Calculated properties

formula; space group; system; theory; volume [Å³/atom]; experiment
hcp K; -; -; r2SCAN meta-GGA; 77; K (Im-3m): volume 75.62 Å³/atom (diffraction)
NaCl-type NaH; -; -; DFT (PBEsol); 14; volume 14.53 Å³/atom (diffraction)
tetragonal Ir2AgNi; #123; -; r2SCAN meta-GGA; 14; -
AlB2-type YB2; P6/mmm; at 6 GPa; BLYP; 12; YB2 (P6/mmm) at ambient pressure: volume 12.12 Å³/atom (diffraction)
L12 Pd3Ti; -; -; DFT (PBEsol); 14; volume 13.94 Å³/atom (diffraction)
HgZn2S2Te; P3m1; -; PET-OMAD-S (machine-learned potential); 24; -
orthorhombic BaSi; #63; -; optB88-vdW; 32; volume 30.97 Å³/atom (diffraction)
B2 RuTi; -; +1% biaxial strain in the (001) plane; DFT (PBEsol); 14; unstrained RuTi (Pm-3m): volume 14.42 Å³/atom (diffraction)
tetragonal Al3InP2As2; #115; -; PET-OMAD-S (machine-learned potential); 23; -
L10 AuCu; P4/mmm; +0.5% biaxial strain in the (001) plane; DFT (PBEsol); 14; unstrained AuCu (P4/mmm): volume 14.39 Å³/atom (diffraction)
cubic K2S; #225; at 6 GPa; PET-MAD-S 1.6 (machine-learned potential); 28; K2S (Fm-3m) at ambient pressure: volume 33.65 Å³/atom (diffraction)
SiGeO4; I41md; -; PET-OMAD-S (machine-learned potential); 9; -
A15 Nb3Sn; Pm-3n; +1.5% biaxial strain in the (001) plane; DFT (PBEsol); 18; unstrained Nb3Sn (Pm-3n): volume 18.33 Å³/atom (diffraction)
tetragonal ordered BeTe0.5Se0.5; #115; -; r2SCAN meta-GGA; 20; -
InGaN2; R-3m; -1% biaxial strain in the (0001) plane; PBE+D3; 11; -
Ca3NSb; Pm-3m; -0.8% uniaxial strain along [001]; DFT (PBEsol); 22; unstrained Ca3NSb (Pm-3m): volume 22.87 Å³/atom (diffraction)